Simulation summary

PBE+D3 gives Mg3Li2Au (P-3m1) an atomic volume of 17.8 Å³ per atom.
r²SCAN predicts that NbCd (Pmma) (-0.5% biaxial strain parallel to (001)) has an atomic volume of 18.9 Å³ per atom.
PET-OMAD-S+D3(BJ) (machine-learned potential) predicts that ordered Al1.5Ga0.5O3 (R3) (under 8 GPa pressure) has an atomic volume of 8.4 Å³ per atom.
rev-vdW-DF2 predicts that AlBAs2 (P-62m) (remark: doubtful) has an atomic volume of 19.8 Å³ per atom.
LDA gives Ni2PAsSe6 (Cm) an atomic volume of 19.8 Å³ per atom.
Experimentally, Ba2LaNbO6 (C2/m) has a volume of 16.10 Å³/atom (diffraction). GGA-PBEsol gives Ba2LaNbO6 (C2/m) an atomic volume of 15.9 Å³ per atom.
LDA predicts that TiMoH (Cm) has an atomic volume of 10.9 Å³ per atom.
rev-vdW-DF2 gives ordered Ta0.5Nb0.5N (Imm2) (+3% biaxial strain parallel to (001)) an atomic volume of 11.4 Å³ per atom.